Computed values

W3Hf2Ta3C8 [P2/m] / r2SCAN / bulk modulus: 332 GPa
CdSn3S3Se [R3m] / SevenNet-0 (machine-learned potential) / energy of formation: -0.44 eV per atom
In3CuAl3Ge2 [P-62m] / PBEsol / energy of formation: 0.04 eV per atom
NaH [Fm-3m] / WC / volume: 13.9 Å³ per atom [experiment: volume = 14.53 Å³/atom (diffraction)]
MoRhCoCu [F-43m] / PBEsol (remark: not the ground state) / net moment: 0.25 μB per atom
Zn2Cd2S2SeTe [Aem2] / PBEsol+D3(BJ) / volume: 23.9 Å³ per atom
HfSn3S6Se2 [P3m1], under biaxial strain of -1.5% in the (10-10) plane / HSE06+D3 / theoretical smallest direct gap: 1.628 eV / energy relative to the unstrained cell: 3.083 meV/atom / mean in-plane stress, positive in tension: -1.204 GPa
VO [R-3m], initial structure: C2/m / HSE06 / theoretical band gap: 0.00 eV
V11Mo [Immm] / HSE06 (remark: doubtful: it includes the strain energy of another functional's geometry) / energy of formation: -0.03 eV per atom
Cu2Co2TeO6 [C2/m] / OFR2 / net moment: 0.55 μB per atom
LuFeNSe [P4/mmm] / r2SCAN (remark: not the ground state; doubtful) / bulk modulus: 112 GPa
Nb3Ni4 [I4/mmm], under biaxial strain of +0.75% in the (110) plane / r2SCAN / lattice constant a: 3.157 Å / lattice constant c: 19.52 Å / density: 8.770 g/cm³ / mean distance to the nearest neighbour: 2.574 Å / shortest distance from Nb to its first shell of neighbours: 2.571 Å / longest distance from Nb to its first shell of neighbours: 3.176 Å
NbS2 [P63/mmc] / LDA / density of states within about 0.4 eV of the Fermi level: 0.600 states/eV per atom
Sc2Ni2Zn [Immm], under biaxial strain of -2.25% in the (010) plane / r2SCAN / volume: 15.3 Å³ per atom
Au12Zn3Cu [Im-3m] / LDA (remark: doubtful: the k-mesh, or the interpolation on it, may be too coarse) / density of states within about 0.4 eV of the Fermi level: 0.334 states/eV per atom
BaPbHgO2Br2 [Cm] / r2SCAN / bulk modulus: 34 GPa
MgGa2Te4 [Aem2] / HSE06 / onset of strong absorption (10 per μm): 2.527 eV / reflectance at 589 nm: 27.99 % / refractive index at 589 nm: 3.240 / extinction coefficient at 589 nm: 0.139 / refractive index at 193 nm: 1.803 / extinction coefficient at 193 nm: 2.271
Pb7SnSe8 [Fm-3m], under biaxial strain of +1% in the (001) plane / r2SCAN / energy relative to the unstrained cell: 2.352 meV/atom / mean in-plane stress, positive in tension: 1.307 GPa
TaTiV2Pd12 [I4/mmm] / MACE-MPA-0 (machine-learned potential) / volume: 15.2 Å³ per atom
Ca3NiMnO6 [R-3c], under biaxial strain of -1.2% in the (11-20) plane / LAK (remark: not the ground state) / largest spin moment on one atom: 2.753 μB [experiment: unstrained Ca3NiMnO6 (R-3c): ordered moment = 2.2 μB (for Mn, neutron powder diffraction)]
CaPd2Sn2 [I4/mmm] / PBEsol / energy of formation: -0.66 eV per atom
PtBiS [P213] / PBEsol / density of states within about 0.4 eV of the Fermi level: 0.445 states/eV per atom / shear modulus (Hill average): 37.15 GPa / Young's modulus (Hill average): 100.4 GPa / elastic constant C11: 173.8 GPa / elastic constant C12: 81.84 GPa / elastic constant C44: 32.20 GPa
ZrNi4S4 [I-42m] / MS1 / volume: 16.7 Å³ per atom
SnPt2STe4Se [Cm], applied [001]–[010] shear of +1.5% / r2SCAN+D3(BJ) / density of states within about 0.2 eV of the Fermi level: 0.156 states/eV per atom / energy relative to the unstrained cell: 0.199 meV/atom / shear stress: 0.165 GPa